Computed values

At the DFT-r2SCAN level, MnPd2Li [Fm-3m] shows a DOS within ~0.4 eV of E_F of 0.244 states/eV per atom, a spin polarization near the Fermi level of -8.42 % and a maximum spin magnetic moment on a single atom of 4.111 μ_B.
At the DFT-r2SCAN level, the (001) facet of MoBaS4 [I41/a, No. 88] (12.2 Å thick film) shows an electron affinity of 4.57 eV.
At the DFT-HSE06 level, a 2D sheet of CrCuBr4 [P2/m, No. 10] (1-layer-thick film) shows a net magnetic moment μ of 0.50 μB per atom.
According to LDA+SOC, a 2D sheet of HfSeTe [P3m1, No. 156] (2L) has a DOS within ~0.2 eV of E_F of 0.249 states/eV per atom.
According to DFT-PBE, the (100) facet of CuCo [C2/m, No. 12] (4.1 Å thick film) has a mean nearest-neighbour distance of 2.412 angstrom, a distance between the top and bottom atomic planes of the slab of 2.160 angstrom and a separation of the closest pair of atoms of 2.326 angstrom.
According to DFT-PBE, Ni3Te2 [P21/m, No. 11] has a separation of the closest pair of atoms of 2.514 angstrom.
At the DFT-PBE level, FeSb3 (iron triantimonide) [Im-3, No. 204] shows a DOS within ~0.4 eV of E_F of 0.731 states/eV per atom, a spin polarization near the Fermi level of -67.61 % and a maximum spin magnetic moment on a single atom of 0.970 μ_B.
At the mBJ level, a neutral Mg-on-Al antisite in MgCdAl4O8 [F-43m] (28-atom cell) shows a total spin moment per cell of 1 μ_B and a maximum spin magnetic moment on a single atom of 0.259 μ_B.
At the DFT-PBEsol level, Cd2PI [P3m1] shows a lowest optical-branch frequency at the BZ center (negative for an imaginary mode) of 29.85 1/cm.
According to DFT-PBEsol, fluorite-type CoSi2 [Fm-3m] has an a-axis lattice constant of 5.306 angstrom. As measured, it has a = 5.365 Å (300 K).
At the SevenNet-0 (machine-learned potential) level, a neutral O interstitial in AgCuGa2Se4 [I-4] (32-atom cell, from the pure elements) shows an E_f of -0.27 eV.
At the DFT-PBE level, a thin (110)-oriented layer of NiMoSi (~10 Å thick, indexed on the ordered crystal's axes, outermost Mo replaced by Nb) shows a calculated bandgap of 0.00 eV.
According to MACE-MPA-0 (machine-learned potential), a neutral nickel monovacancy in NiPdSi2 [Pmn21, No. 31] (relative to the pure elements, supercell of 32 atoms) has an E_f of 1.92 eV.
At the PBE0@PBE level, a 2D sheet of BN (boron nitride) [P-6m2, No. 187] (2L) shows a calculated smallest valence-to-conduction band gap at the same k-point of 6.660 eV. Experiment gives BN (hexagonal (h-BN), P63/mmc) a smallest direct gap of 6.45 eV (film, doped, 300 K, photocurrent excitation spectroscopy).
At the SCAN level, Cd6SSe3Te2 [P3m1, No. 156] shows a calculated largest eigenvalue gap in the neighborhood of the Fermi level of 0.371 eV and a calculated HOMO-LUMO energy gap ΔE_HL of 0.371 eV.
According to SevenNet-0 (machine-learned potential), Hf3TaW2N6 [P-6] has an atomic volume of 11.7 Å³/atom.